Y2PtSi3 [P6/mmm] by DFT-r2SCAN → field gradient Vzz (Pt) 16.8 ×10²¹ V/m², field gradient's asymmetry (Pt) 0.00, field gradient's asymmetry (Si) 0.93
NdTa7O19 [P-6c2, hexagonal], at 300 K by DFT-r2SCAN → four phonon percent of heat carrying phonons scattering 25
IrHCl4 [C2/c], 193Ir Mössbauer spectrum by r2SCAN+rVV10 → quadrupole splitting (Ir) 0.88 mm/s, field gradient Vzz (Ir) 5.70 ×10²¹ V/m², field gradient's asymmetry (Ir) 0.15
Zr6MnSi2 [P-62m, hexagonal] by r2SCAN with spin–orbit coupling → magnetic anisotropy constant -0.015 MJ/m³, magnetic anisotropy energy -0.017 meV per magnetic atom
EuRu2As2 [I4/mmm, tetragonal] by r2SCAN+U → Curie temperature 22 K, mean field temperature 24 K, Curie Weiss temperature 24 K, magnon bandwidth 2.3 meV, spin wave stiffness 16 meV Å², exchange stiffness 0.48 pJ/m; vs experiment: Curie temperature 17.3 K (for Eu, of the Eu moments, by magnetisation measurements)
LaCe3B24 [P4/mmm, tetragonal] by DFT-r2SCAN → energy above hull 0.0 meV/atom, states at Fermi level 0.15 per eV per atom, unenhanced Sommerfeld coefficient 9.8 mJ/(mol K²)
Y3GeN [Cmcm, orthorhombic] by DFT-r2SCAN → net moment 0.00 μB/atom
Hf4AgAu [P4/mmm, tetragonal], 197Au Mössbauer parameters by DFT-r2SCAN → quadrupole splitting (Au) -2.41 mm/s, field gradient Vzz (Au) -22.7 ×10²¹ V/m², field gradient's asymmetry (Au) 0.00
KGd(SeO4)2 [P-3m1, trigonal] by r2SCAN with spin–orbit coupling → magnetic anisotropy constant -0.081 MJ/m³, magnetic anisotropy energy -0.11 meV per magnetic atom
YCu7O12 [Im-3, cubic], at 600 K by DFT-r2SCAN → frequency below which heat is carried in 100 nm grains (50%) 92 cm-1, frequency below which heat is carried in 100 nm grains (90%) 290 cm-1
Ba4Bi2O [I4mm, tetragonal], Vac_Bi, site 2a at 0 0 0.53 by r2SCAN+rVV10 with HSE06 band edges → zero phonon line (hole capture at charge +1) 0.70 eV
Lu2MnS4 [Fd-3m, cubic] by r2SCAN with spin–orbit coupling → orbital moments (spins along [110], Mn) 0.004 μB, orbital moments (spins along [1 −1 0], Mn) 0.004 μB
Cu2AuSbS4 [I-42m], electrons by HSE06 with spin–orbit coupling → highest power factor over relaxation time (300 K) 4.1 ×10¹⁰ W/(m K² s), highest power factor over relaxation time (600 K) 13 ×10¹⁰ W/(m K² s), highest power factor over relaxation time (900 K) 22 ×10¹⁰ W/(m K² s)
Y2Ir2Si [C2/c, monoclinic], 193Ir Mössbauer parameters by DFT-r2SCAN → quadrupole splitting (Ir) 6.17 mm/s, field gradient Vzz (Ir) 35.1 ×10²¹ V/m², field gradient's asymmetry (Ir) 0.94
AgAuZn4 [C2/m, monoclinic], 197Au Mössbauer parameters by DFT-r2SCAN → quadrupole splitting (Au) 0.97 mm/s, field gradient Vzz (Au) 8.98 ×10²¹ V/m², field gradient's asymmetry (Au) 0.30
Ca5Ge2Sb [I4/mcm, tetragonal] by DFT-r2SCAN → energy of formation -0.91 eV/atom
Pb3ZrTi2O9 [Cm], Pb on Zr's site, in the growth that favours it most by r2SCAN with HSE06 band edges → formation energy with Fermi level in mid gap 0.88 eV
Ba2MgAs2 [Cmc21, orthorhombic] by HSE06 with spin–orbit coupling → undoped carriers of each sign (600 K) 5.2e+13 per cm³
stannite Cu2CdSnS4 [I-42m, tetragonal], Sn_Cu by DFT-HSE06 (remark: further charges may be stable) → transition level above valence band (+3/+2) 0.04 eV, transition level below conduction band (+3/+2) 1.16 eV, transition level above valence band (+2/+1) 0.11 eV, transition level below conduction band (+2/+1) 1.10 eV, transition level above valence band (+1/0) 1.20 eV, transition level below conduction band (+1/0) 0.01 eV
HfCrAs [P-62m] by r2SCAN with spin–orbit coupling → magnetic anisotropy constant -0.24 MJ/m³, magnetic anisotropy energy -0.074 meV per magnetic atom
Rb2AuGaH6 [Cm, monoclinic], 197Au Mössbauer parameters by DFT-r2SCAN → quadrupole splitting (Au) -10.69 mm/s, field gradient Vzz (Au) -101 ×10²¹ V/m², field gradient's asymmetry (Au) 0.02
Rh3Ir [Cmmm, orthorhombic] by DFT-r2SCAN → field gradient Vzz (Ir) -2.21 ×10²¹ V/m², field gradient's asymmetry (Ir) 0.40, quadrupole coupling size (Ir) 43.6 MHz, highest NQR line (Ir) 22.4 MHz
YTi3Fe8 [R3m] by r2SCAN with spin–orbit coupling → magnetic anisotropy constant -0.0019 MJ/m³, magnetic anisotropy energy -0.0002 meV per magnetic atom
ScVRu [Cmcm, orthorhombic] by r2SCAN with spin–orbit coupling → magnetic anisotropy constant 0.076 MJ/m³, magnetic anisotropy energy 0.022 meV per magnetic atom
vertical GaGeTe/PbI2 heterostructure of monolayers by r2SCAN+rVV10 with HSE06 band edges → electron barrier from the lower sheet into the upper 0.604 eV
Be2Si2As3P [C2, monoclinic] by DFT-r2SCAN → rms displacement along one axis at 298 K (Be) 0.088 Å, rms displacement along one axis at 298 K (Si) 0.074 Å, rms displacement along one axis at 298 K (As) 0.072 Å, rms displacement along one axis at 298 K (P) 0.073 Å
KAu2O4 [I41/a, tetragonal], 197Au Mössbauer parameters by DFT-r2SCAN → quadrupole splitting (Au) 1.75 mm/s, field gradient Vzz (Au) 16.2 ×10²¹ V/m², field gradient's asymmetry (Au) 0.33
MgNiRhIn [F-43m, cubic] by DFT-r2SCAN → universal anisotropy index 5.5
Sr3RhTiO7 [I4mm] by DFT-r2SCAN → Curie temperature 226 K
Pu2Pt2In [P4/mbm, tetragonal] by DFT-r2SCAN → field gradient Vzz (Pt) 26.9 ×10²¹ V/m², field gradient's asymmetry (Pt) 0.40
Mg3SeS2 [Cc, monoclinic] by DFT-r2SCAN → refractive indices for light polarised (at θ = 67° from z and φ = 0° from x) 1.984, refractive indices for light polarised (along b) 1.984, refractive indices for light polarised (at θ = 23° from z and φ = 180° from x) 1.985
ZnTaO3F [P-1, triclinic], Vac_O, site 2i at 0.24 0.31 0.5 by r2SCAN with HSE06 band edges (remark: further charges may be stable) → unpaired electrons (charge -2) 2